Calculated properties

Crystal, Space group, Case, Method, Result, experiment
Cd1 O16 W4 Zn3, P2, using the MgZn3W4O16 cell parameters, CAM-B3LYP, calculated band gap Eg 7.45 eV, -
Ge2 Ni2 Pd1 V1, P4mm, pressure: 15 GPa, HISS, density of states N(E) averaged over approximately EF ± 0.2 eV 0.379 states/eV per atom, -
Fe1 Mg1 O2, P4/mmm, -, MACE-MPA-0 (machine-learned potential), lowest ω_opt(Γ) (< 0 if imaginary) 136.6 1/cm, -
Au1 F6 N1 O2, P2/m, -, rVV10, lowest ω_opt(Γ) (< 0 if imaginary) 18.78 1/cm, -
Cd2 Hg2 Se1 Te3, Amm2, -, TASK, effective mass of electrons 0.05 m_e, -
Ba2 Ca6 La3 Sr1, I4mm, (110) plane strained biaxially by +3%, DFT-PBEsol, density of states N(E) averaged over approximately EF ± 0.4 eV 1.541 states/eV per atom; ΔE vs. the undeformed cell 5.193 meV/atom; average of the two in-plane principal stresses (tension taken as positive) 0.666 GPa, -
Bi4 Pd3 Pt1 Y4, P-43m, -, hybrid DFT (HSE06), mean atomic volume 24.8 Å^3/atom, -
digallium pentatelluride (Ga2Te5), I4/m, -, rSCAN, calculated lowest direct bandgap 1.323 eV, "Ga2Te5 (I4/m): smallest direct gap = 1.36 eV (film, optical absorption corrected for scattering)"
Al3 Zn1, P-6m2, -, SCAN, density of states N(E) averaged over approximately EF ± 0.2 eV 0.395 states/eV per atom; mean Fermi speed 10.90 10⁵ m/s, -
RuNiIr, I4mm, -, r2SCAN+rVV10, formation energy per atom 0.08 eV atom⁻¹, -
Sb1 Ti1 Zn1, P4/nmm, -, DFT-PBEsol, B0 89 GPa, -
L12 FePd3, Pm-3m, +3% biaxial strain in the (110) plane, OFR2, density of states N(E) averaged over approximately EF ± 0.2 eV 0.827 states/eV per atom; mean Fermi speed 3.200 10⁵ m/s; electron spin polarization in an energy window around EF -46.17 %; largest single-site spin moment (m_max) 3.340 Bohr magnetons; ΔE vs. the undeformed cell 24.71 meV/atom; average of the two in-plane principal stresses (tension taken as positive) 9.181 GPa, "unstrained FePd3 (Cu3Au type, Pm-3m): ordered moment = 2.7 μB (for Fe)"
Cd1 F6 Mg1 Rb2, Fm-3m, -, SevenNet-l3i5 (machine-learned potential), polycrystalline longitudinal elastic wave velocity vl 4.829 km s⁻¹; polycrystalline transverse sound velocity 2.653 km s⁻¹; Debye temperature from elastic constants 350.1 K, -
Au2 Ca1 Mg1, P4/mmm, -, MS-B86bl, density of states N(E) averaged over approximately EF ± 0.2 eV 0.393 states/eV per atom; mean Fermi speed 8.385 10⁵ m/s, -
As4 Ge2 Mg1 Zn1, I-4, -, DFT (r2SCAN), harmonic average of the effective mass of holes over crystal directions 0.137 m_e; highest zone-center phonon frequency of the computed cell 311.0 1/cm; enthalpy of mixing ΔH_mix from the I-42d end members MgGeAs2 and ZnGeAs2 11.90 meV/atom, -
Li1 Mg5, P-62m, -, DFT (r2SCAN), product of resistivity and electron mean free path along the c direction 12.87 10⁻¹⁶ Ω m², -
scandium(III) sulfide (Sc2S3), C2/c, -, PET-OMAD-S (machine-learned potential), B0 61 GPa, -
3R-indium monoselenide, -, -, r2SCAN+D3(BJ), mean atomic volume 29.6 Å^3/atom, -
antimonselite (antimony triselenide), -, -, PET-OMat-S+D3(BJ) (machine-learned potential), mean atomic volume 26.4 Å^3/atom, volume = 27.09 Å³/atom (diffraction)
Bi2 S6 Sb1 Sc1, P1, uniaxial strain ε = +2.4% along [001], SCAN, calculated lowest direct bandgap 1.965 eV, -
Co1 Ni1 Pt2, P2/m, -, DFT-PBEsol, net spin moment 0.80 Bohr magnetons per atom, -
Ag2 Co3 Cu3, P3m1, -, PET-OMat-S (machine-learned potential), B0 137 GPa, -
Cl2 H1 K3, P-3m1, -, PET-MAD-S 1.6+D3(BJ) (machine-learned potential), polycrystalline shear modulus in the Voigt-Reuss-Hill approximation 10.87 GPa; VRH Young's modulus 27.00 GPa; elastic tensor component C11 30.22 GPa; elastic tensor component C12 9.40 GPa; elastic tensor component C13 12.82 GPa; elastic tensor component C33 26.82 GPa, -
Hf3 In1 Ti1, Imm2, uniaxial strain ε = +2% along [100], MACE-MPA-0 (machine-learned potential), ΔE vs. the undeformed cell 1.730 meV/atom; tension-positive uniaxial stress 1.222 GPa, -
S3 Se2 Sn4 Sr1, Immm, -, DFT-PBEsol, formation energy per atom -0.77 eV atom⁻¹, -
CaGe3S4, Pm, -2.4% biaxial strain in the (010) plane, r2SCANh, calculated band gap Eg 0.95 eV, -
magnesium metasilicate (MgSiO3), C2/m, (001) plane strained biaxially by +2.4%, DFT (r2SCAN), unit cell dimension a 12.80 Å; b-axis length 2.961 Å; lattice parameter c 5.546 Å; density ρ 3.225 g/cc; mean distance to the closest neighbouring atom 1.704 Å; shortest O–neighbor distance in the first coordination shell 1.595 Å, "unstrained MgSiO3 (orthopyroxene, Pbca): density = 3.198 g/cm³"
Ge4 Hf1 Ti1, Amm2, -, DFT (LDA), formation energy per atom -0.55 eV atom⁻¹, -
B2 Hf1 Re1, Amm2, -, DFT (r2SCAN), density ρ 14.46 g/cc; mean distance to the closest neighbouring atom 2.106 Å; unit cell dimension a 3.124 Å; b-axis length 3.272 Å; lattice parameter c 8.679 Å; average of the 6 shortest interatomic distances from the Re site 2.360 Å, -
Br6 K1 Na1 Pb1 Sn1, R3, -, DFT-PBEsol, B0 20 GPa, -
Ge, P43212, +3% biaxial strain in the (001) plane, N12-SX, calculated band gap Eg 0.56 eV, -
Al1 Ga1 Te3, Cc, (100) plane strained biaxially by -2%, DFT-PBEsol, mean atomic volume 30.0 Å^3/atom, -